Calculated properties

Mn₆SSe₂Te₃ [Pm, no. 6] | PBEsol (remark: not the ground state) | atomic volume 26.4 Å3/atom
BaIn₂Te₂Se₂ [C2, no. 5] | LDA | atomic volume 32.0 Å3/atom
rock-salt InN [Fm-3m], +1.5% uniaxial strain along [110] | MS-B86bl | atomic volume 12.9 Å3/atom; vs lab value: unstrained InN (P63mc): volume = 15.39 Å³/atom (diffraction)
Ca₂PN₃ [Cmc2₁, no. 36] | PET-MAD-S 1.6+D3(BJ) (machine-learned potential) | atomic volume 13.5 Å3/atom
LiK₂BiF₆ [R-3, no. 148] | HISS | atomic volume 15.7 Å3/atom
MgWO4 [I41/a] | PET-MAD-S 1.6 (machine-learned potential) | atomic volume 11.0 Å3/atom; vs lab value: MgWO4 (P2/c): volume = 11.00 Å³/atom (diffraction)
Be₂STe [I-42d, no. 122] | PBEsol | atomic volume 17.7 Å3/atom
Al₅P₄As [I-4, no. 82], at 2 gigapascals | GFN1-xTB (tight binding) | atomic volume 20.9 Å3/atom
Li₂Al₂SeS₃ [C2, no. 5] | HISS | atomic volume 20.4 Å3/atom
CaPd₂As₄ [I4/mmm, no. 139] | PBEsol | atomic volume 22.3 Å3/atom
SrP₃ [C2/m, no. 12] | PBEsol | atomic volume 21.6 Å3/atom
Zr₂N [I4₁/amd, no. 141], under biaxial strain of +3% in the (001) plane | HSE06 | atomic volume 16.8 Å3/atom
Ti₂Pt₂GeSi [P-4m2, no. 115], under biaxial strain of +1.2% in the (001) plane | TPSS | atomic volume 17.3 Å3/atom
Sn₂SiS₂Se₄ [P3m1, no. 156], at 3 gigapascals | r2SCAN+D3(BJ) | atomic volume 21.8 Å3/atom
α-PbO2-type GeO₂ [Pbcn, no. 60], under biaxial strain of +0.75% in the (001) plane | PBEsol | atomic volume 9.3 Å3/atom; vs lab value: unstrained GeO2 (P42/mnm): volume = 9.26 Å³/atom (diffraction)
Cu₂CdSiSSe₃ [Cm, no. 8] | LDA | atomic volume 20.7 Å3/atom
Sc3Ni2Ga [P4/mmm] | PET-OMat-S (machine-learned potential) | atomic volume 16.9 Å3/atom
ZnHgIn2F10 [P-1] | PBEsol | atomic volume 14.8 Å3/atom
Ba2Sc2O5 [P4/mmm], at 6 GPa | CHGNet 0.3.0 (machine-learned potential) | atomic volume 15.4 Å3/atom
BaScGeF [P4/nmm, no. 129] | r2SCAN+D3(BJ) | atomic volume 24.9 Å3/atom
Sc2S3 [Immm] | PET-OMAD-S (machine-learned potential) | atomic volume 20.7 Å3/atom
NaSnCl₃ [Cmc2₁, no. 36] | LDA | atomic volume 25.6 Å3/atom
Pd₄Se [P-42₁c, no. 114], under biaxial strain of -3% in the (001) plane | SCAN+rVV10 | atomic volume 15.2 Å3/atom
SnSiGe₂ [Pmm2, no. 25], at 1.5 gigapascals | r2SCAN | atomic volume 24.4 Å3/atom